As measured, P (P-1) has a = 5.479, b = 10.786, c = 10.962 Å (on the paper's own axes) and a density of 1.88 g/cm³ (β white, low-temperature phase, actual measurement temperature unclear).
Task: estimate the r²SCAN+D3(BJ) result for white P (No. 2).
Answer: a-axis lattice constant 5.481 Å, lattice constant b 10.77 Å, lattice parameter c 10.91 Å, mass per unit volume 1.990 g/cc, average nearest-neighbor distance 2.188 Å and shortest bond length from P to its first coordination sphere 2.186 Å

Q: What does DFT-r2SCAN give for MnVZn (No. 107)?
A: The mass per unit volume is 7.627 g/cc, the average nearest-neighbor distance is 2.443 Å, the a-axis lattice constant is 2.966 Å, the lattice parameter c is 8.476 Å and the ⟨d_NN⟩ (Zn site, 14-fold coordination) is 2.726 Å.

Task: estimate the BEEF-vdW result for AlMoPtW (No. 216).
Answer: softest optical mode frequency at q = 0 (negative if unstable) 125.5 1/cm

Q: What does vdW-DF give for BaSr2MgO (P4/mmm)?
A: The shear sound speed (polycrystalline) is 2.336 km/s and the Θ_D (elastic) is 242.8 K.

Q: What does DFT-r2SCAN give for CuSScSe (No. 156)?
A: The softest optical mode frequency at q = 0 (negative if unstable) is 86.84 1/cm, the average lattice thermal conductivity at 300 K is 2.827 W m⁻¹ K⁻¹, the κ_L (⊥ c, 300 K) is 3.111 W m⁻¹ K⁻¹, the c-axis κ_lat at 300 K is 2.260 W m⁻¹ K⁻¹ and the mean κ_lat of the monoisotopic crystal at T = 300 K is 2.837 W m⁻¹ K⁻¹.

Q: What does HISS give for Mg2NiZn (No. 123) (remark: doubtful)?
A: The mean Fermi velocity ⟨v_F⟩ is 10.56 10⁵ m/s.

Q: What does RS-DDH give for GeO6Y2Zn (No. 148)?
A: The calculated energy band gap is 6.05 eV.

Q: What does MACE-MPA-0+D3(BJ) (machine-learned potential) give for Se3TeZn4 (No. 121)?
A: The elastic stiffness c44 is 35.49 GPa, the Poisson's ratio from the Hill-averaged bulk and shear moduli is 0.323, the longitudinal sound velocity v_l (polycrystalline) is 4.152 km/s, the shear sound speed (polycrystalline) is 2.123 km/s and the Θ_D (elastic) is 244.9 K.

Experiment gives unstrained AlMn (τ, P4/mmm) an ordered moment of 1.94 μB (for Mn).
Q: What does DFT-PBEsol give for AlMn (No. 221) (under biaxial strain of +0.8% in the (110) plane)?
A: The electronic DOS in a window of about ±0.2 eV centered on the Fermi energy is 1.062 states/eV per atom, the mean Fermi velocity ⟨v_F⟩ is 2.567 10⁵ m/s, the electron spin polarization in an energy window around E_F is -83.01 %, the maximum local spin moment is 1.842 Bohr magnetons, the strain energy E_s is 1.354 meV atom⁻¹ and the average in-plane stress (σ_xx + σ_yy)/2 (tensile > 0) is 2.161 GPa.

Q: What does DFT-PBEsol give for Li2MgCd (Fm-3m) (on the lattice of Li2MgIn)?
A: The electrical resistivity at 300 K is 8.5 μΩ·cm.

Q: What does DFT-r2SCAN give for KNb3O9Rb2 (No. 156)?
A: The CBM effective mass is 1.10 m_e.

Q: What does DFT-r2SCAN give for chalcopyrite MgP2Si (No. 122) (-2% [110] uniaxial strain)?
A: The static k value is 10.0.